Task: estimate the vdW-DF2 result for In2GaP3 in I-4m2, #119 (biaxially strained by -0.75% in the (001) plane).
Answer: volume 27 Å³ per atom

Task: estimate the rMS-RPBEl result for LaAuSe2 in C2/m, #12.
Answer: volume 32 Å³ per atom

Q: What does MACE-MPA-0 (machine-learned potential) give for MoNi4 in R-3m?
A: The volume is 12 Å³ per atom.
Measurements on MoNi4 (I4/m) find a volume of 11.66 Å³/atom (diffraction).

Q: What does hybrid DFT (HSE06) give for Zr3MnO in Pm-3m (-3% uniaxial strain along [110])?
A: The volume is 17 Å³ per atom.